Simulation summary

[DFT-PBE] HfSnO₄ [I4₁/a, tetragonal] (remark: doubtful: it includes the strain energy of another functional's geometry): formation energy = -2.4 eV per atom
[DFT (LDA)] SbP, ultrathin sheet: ionization energy = 4.3 eV
[DFT-PBEsol] Al₂NP [P4̄m2, tetragonal], +1.6% biaxial strain in the (110) plane: volume = 15 Å³ per atom
[optB88-vdW] Mg4GaSb [R-3m]: density of states within about 0.2 eV of the Fermi level = 0.178 states/eV per atom
[WC] Zr2W2C3 [R3m]: density of states within about 0.2 eV of the Fermi level = 0.443 states/eV per atom
[DFT-PBEsol] wurtzite LiF [P6₃mc, hexagonal], -1% biaxial strain in the (11-20) plane (remark: without LO-TO splitting): highest zone-center phonon = 531 cm⁻¹; vs measured: unstrained LiF (Fm-3m): highest zone-centre phonon = 305.2 cm⁻¹
[DFT-PBEsol] LiAgCuTe₂ [C2/m, monoclinic]: density = 5.659 g/cm³, mean distance to the nearest neighbour = 2.700 Å, lattice constant a = 8.294 Å, lattice constant b = 7.058 Å, lattice constant c = 5.332 Å, β of the conventional cell = 125.4 °
[DFT-PBE] RuNiPtAl2 [I4mm]: formation energy = -0.3 eV per atom
[PBEsol+D3] ordered CaMg₀.₅Zn₀.₅NI [Cmm2, orthorhombic], on the lattice of Ca2MgCdN2I2: electron effective mass = 0.26 electron masses
[DFT-PBEsol] ordered In₀.₅Ga₀.₅BN₂ [Pm, monoclinic]: hole mass (harmonic mean over directions) = 0.445 m_e
[DFT-PBE] Sr₂PtO₂S₂ [Imm2, orthorhombic], +1% uniaxial strain along [001]: longest distance from O to its first shell of neighbours = 2.101 Å, mean transverse strain = -0.206 %
[PBE0@PBE] ordered LiTa₀.₅Nb₀.₅O₃ [R3̄, rhombohedral], +4.5% biaxial strain in the (0001) plane: calculated smallest direct gap = 5.245 eV